DFT results

When a 2D form of ordered Hf0.75Ti0.25Se2 (+1% uniaxial strain in its plane, at right angles to a shortest lattice vector, other dimensions held) is calculated with HSE06, the electron affinity χ is 5.01 eV.
When hexagonal InGaO3 [P63/mmc] (-1.5% biaxial strain in the (11-20) plane) is calculated with LDA, the lattice parameter a is 3.277 Å, the length of lattice vector c is 11.77 Å, the volumetric mass density is 6.950 g/cm³, the ⟨d_NN⟩ is 1.957 Å, the minimum distance from Ga to its nearest neighbors is 1.899 Å and the maximum first-shell bond length around gallium is 1.921 Å. Experiment gives unstrained InGaO3 (P63/mmc) a = 3.31, c = 12.039 Å (database record of J. Inorg. Nucl. Chem. 30).
When WTaCN [P4/mmm] is calculated with PBEsol, the electronic density of states near the Fermi level (within about 0.2 eV) is 0.507 states/eV per atom and the ⟨v_F⟩ is 6.514 10⁵ m/s.
When Al3NiCo [R3m] (-3% biaxial strain in the (0001) plane, other dimensions held) is calculated with PET-OMat-S (machine-learned potential), the strain-induced change in total energy is 21.22 meV atom⁻¹ and the mean biaxial stress (tension positive) is -8.851 GPa.